According to LDA+U, cubic S$_{2}$Ti (Fd$\bar{3}$m) (+2% biaxial strain in the (110) plane) has an atomic volume of 19.2 Å^3/atom. In experiments on unstrained S2Ti (C2/m), the volume is 39.12 Å³/atom (diffraction).

According to r2SCAN, 15R-SiC (R3m) has an atomic volume of 10.3 Å^3/atom. In experiments on SiC (P3m1), the volume is 10.35 Å³/atom (diffraction).

At the BEEF-vdW level, Mg8Pt4Pd2ZnCu (P2/m) shows an atomic volume of 16.5 Å^3/atom.

According to SevenNet-0+D3(BJ) (machine-learned potential), LiLuF4 (I41/a) (started as I41/a) has an atomic volume of 11.5 Å^3/atom.